Computed values

crystal	space group	case	experimental value	functional	remark	top optical phonon [cm-1]
Cd2ZnO3	Immm, orthorhombic	-	-	MACE-MPA-0 (machine-learned potential)	without LO-TO splitting	408
ordered InP0.5As0.5	P-4m2, tetragonal	under 2 GPa pressure	-	DFT-LDA	without LO-TO splitting	319
K2VCS	P-6m2, hexagonal	-	-	SevenNet-0 (machine-learned potential)	without LO-TO splitting	509
R-phase bismuth iron oxide	-	under 10 GPa pressure	BiFeO3 (rhombohedral R3c) at ambient pressure: highest zone-centre phonon 525 cm⁻¹ (bulk sample, E mode, Raman spectroscopy)	GGA-PBEsol	without LO-TO splitting	607
Li2CuP	Fm-3m, cubic	-	-	PET-MAD-S 1.6 (machine-learned potential)	without LO-TO splitting	424
ZrO2	P42/nmc	-1.5% uniaxial strain along [110]	unstrained ZrO2 (tetragonal, P42/nmc): highest zone-centre phonon 648 cm⁻¹ (powder, Raman spectroscopy)	GGA-PBEsol	without LO-TO splitting	650
NdS (neodymium monosulfide)	Fm-3m, cubic	-	-	CHGNet 0.3.0 (machine-learned potential)	without LO-TO splitting	194
Ga4Al2P5Sb	Pm, monoclinic	same cell size and shape as Ga4Al2As5Sb	-	PET-MAD-S 1.6 (machine-learned potential)	without LO-TO splitting	395